First-principles data

formula & symmetry & case & expt. & functional & remark & calculated band gap [eV] \\
\hline
HfSn$_2$GeO$_8$ & Cmmm & - & - & MS1 & - & 2.26 \\
Ir$_3$AgCu$_2$Al$_2$ & Pmmm & - & - & DFT-LDA & - & 0.00 \\
Cu2GeSe3 & Cc & +2.4% shear strain between [100] and [010] & unstrained Cu2GeSe3 (Cc): band gap 0.81 eV (300 K, optical absorption edge) & r2SCAN0 & doubtful & 1.19 \\
TaMoCo4Al2 & P4/mmm & +1.5% biaxial strain in the (001) plane & - & WC & - & 0.00 \\
ordered Cd$_{0.25}$Hg$_{0.75}$S & P-43m & +1.5% biaxial strain in the (110) plane & - & HSE06 hybrid DFT & - & 0.71 \\
Zr$_4$MnPd$_3$ & P4/mmm & - & - & r2SCAN+rVV10 & - & 0.00 \\
rutile vanadium dioxide & - & +3.6% shear strain between [110] and [001] & unstrained VO2 (phase not stated): band gap 0.67 eV (semiconducting state, below transition) & MS-PBEl & - & 0.00 \\
ordered Rb$_{0.4}$Na$_{0.6}$Br & C2/m & +1% uniaxial strain along [001], other dimensions held & - & EV93 & - & 4.79 \\
Mg$_3$Y$_2$Co$_2$ & C2/m & +3% biaxial strain in the (010) plane & - & r2SCAN meta-GGA & - & 0.00 \\
LuZnSbO & P4/nmm & - & - & MN15 & - & 1.69 \\
lithium ozonide (LiO$_3$) & Imm2 & +3.6% shear strain between [010] and [100] & - & MS2 & - & 0.00 \\
W$_2$CrSe$_4$Te$_2$ & P3m1 & - & - & evGW@r2SCAN & - & 0.75 \\